DFT results

Task: estimate the MACE-MPA-0 (machine-learned potential) result for IrCu3Al4 [Cmmm] (remark: without LO-TO splitting).
Answer: ω_max(Γ) 349 1/cm

Task: estimate the rVV10 result for NbPtTaTe6 [No. 8].
Answer: mean atomic volume 28 Å^3/atom

Q: What does MS2 give for AlLiPdSc [No. 119]?
A: The density of electronic states g(E) within roughly 0.2 eV on either side of the Fermi level is 0.731 states/eV per atom and the average Fermi velocity is 3.399 10⁵ m/s.

Measurements on Ag (Fm-3m) find a volume of 16.87 Å³/atom (diffraction).
Q: What does SevenNet-l3i5 (machine-learned potential) give for Ag [No. 139]?
A: The mean atomic volume is 18 Å^3/atom.